Calculated properties

- PtTl2F6 in P-3m1: BEEF-vdW electron band mass 2.17 m_e
- Ti2Fe in I4/mmm, +0.5% biaxial strain in the (110) plane: r2SCAN meta-GGA a-axis lattice constant 2.975 Å, c lattice constant 9.587 Å, density 5.931 g/cm3, mean NN distance 2.549 Å, shortest bond length from Fe to its first coordination sphere 2.549 Å, longest Fe bond length in the first coordination shell 2.567 Å
- brookite titania, +1.5% axial strain in the [100] direction: r2SCAN meta-GGA V/N 11 Å³/atom [experimental value: unstrained TiO2 (Pbca): volume = 10.72 Å³/atom (diffraction)]
- ScSF in P6_3/mmc: PBEsol+SOC calculated minimum direct energy gap 1.393 eV
- cubic BTO in Pm-3m: QSGW calculated bandgap energy 4.0 eV [experimental value: band gap = 3.41 eV (thermal gap from high-temperature equilibrium conductivity (above 600 C), conductivity minimum vs PO2)]
- NpOs2Si2 in I4/mmm: HSE06 hybrid DFT net spin moment 0.8 Bohr magnetons per atom
- NaPuCO5 in P63/mmc, +3.6% biaxial strain in the (11-20) plane: PBE0 net spin moment 0.4 Bohr magnetons per atom
- Cs2H4AsPO8 in C2: r2SCAN meta-GGA (remark: doubtful) hole effective mass (harmonic mean over directions) 5.770 m_e